Q: What does PET-MAD-S 1.6 (machine-learned potential) give for antifluorite beryllium carbide?
A: The volume per atom is 7 Å^3/atom.
In experiments on it, the volume is 6.77 Å³/atom (diffraction).

Q: What does MACE-MPA-0 (machine-learned potential) give for ordered W0.25Mo0.75N [#187] (uniaxially strained by -3% along [0001])?
A: The volume per atom is 10 Å^3/atom.

Task: estimate the PET-OMat-S (machine-learned potential) result for ordered In0.5Sc0.5N [#160].
Answer: volume per atom 15 Å^3/atom

Q: What does PBEsol give for AgSn [P4/mmm]?
A: The volume per atom is 21 Å^3/atom.

Q: What does PBE+D3(BJ) give for ZnSnO3 (zinc metastannate) [#155] (P = 10 GPa)?
A: The volume per atom is 11 Å^3/atom.

Task: estimate the r²SCAN result for CGe3 [#12] (biaxially strained by -2% in the (010) plane).
Answer: volume per atom 16 Å^3/atom

Q: What does PET-OMat-S (machine-learned potential) give for CuLi2Sn [#225]?
A: The volume per atom is 15 Å^3/atom.
In the lab, CuLi2Sn (F-43m) shows a volume of 15.49 Å³/atom (diffraction).

Q: What does LDA give for BaSrTi2O6 (BST50) [#225]?
A: The volume per atom is 12 Å^3/atom.

Task: estimate the PET-OMat-S (machine-learned potential) result for B2 nickel monoaluminide [#221] (uniaxially strained by +1% along [110]).
Answer: volume per atom 12 Å^3/atom
In the lab, unstrained NiAl (Pm-3m) shows a volume of 11.96 Å³/atom (diffraction).

Q: What does PET-OMat-S (machine-learned potential) give for LiNbCl6 (lithium hexachloroniobate) [#148] (uniaxially strained by -0.8% along [0001])?
A: The volume per atom is 26 Å^3/atom.

Task: estimate the PET-OMat-S (machine-learned potential) result for white tin (tin) (biaxially strained by +2% in the (001) plane).
Answer: volume per atom 29 Å^3/atom
As measured, unstrained Sn (I41/amd) has a volume of 27.06 Å³/atom (298 K, diffraction).

Task: estimate the optB88-vdW result for TaSe2 (tantalum diselenide) [#194] (P = 4 GPa).
Answer: volume per atom 21 Å^3/atom
Experimentally, TaSe2 (P63/mmc) at ambient pressure has a volume of 21.58 Å³/atom (diffraction).

Task: estimate the PBEsol result for Al2B2O7Sr [#155].
Answer: volume per atom 14 Å^3/atom
In the lab, it shows a volume of 13.84 Å³/atom (diffraction).

Q: What does PBE+D3(BJ) give for O3Sn2Zn [#35] (P = 6 GPa)?
A: The volume per atom is 15 Å^3/atom.

Q: What does optB88-vdW give for Al2LiNaSe4 [#20]?
A: The volume per atom is 26 Å^3/atom.

Q: What does PET-OMat-S (machine-learned potential) give for Al3Cu3Ni [#8]?
A: The volume per atom is 13 Å^3/atom.

Q: What does SevenNet-l3i5 (machine-learned potential) give for SrPbTi2O6 [P4mm] (at 5 GPa)?
A: The volume per atom is 12 Å^3/atom.

Task: estimate the PET-OMAD-S (machine-learned potential) result for B3N8Ta3 [#174].
Answer: volume per atom 11 Å^3/atom

Q: What does PBE give for Cd2STe [P3m1] (at 1.5 GPa)?
A: The volume per atom is 30 Å^3/atom.

Task: estimate the r²SCAN result for Se [C2/m] (at 1 GPa).
Answer: volume per atom 23 Å^3/atom
Experimentally, Se (P21/c) at ambient pressure has a volume of 30.13 Å³/atom (diffraction).

Q: What does SevenNet-l3i5+D3(BJ) (machine-learned potential) give for Al2PAs [R3m] (-0.75% uniaxial strain along [11-20])?
A: The volume per atom is 21 Å^3/atom.

Task: estimate the SevenNet-0 (machine-learned potential) result for Cu4ScY3 [#229] (biaxially strained by -1% in the (111) plane).
Answer: volume per atom 20 Å^3/atom

Task: estimate the LDA result for AsBiGePb [#160].
Answer: volume per atom 27 Å^3/atom

Task: estimate the PBEsol result for Heusler FeCo2In [Fm-3m].
Answer: volume per atom 13 Å^3/atom
As measured, it has a volume of 11.67 Å³/atom (diffraction).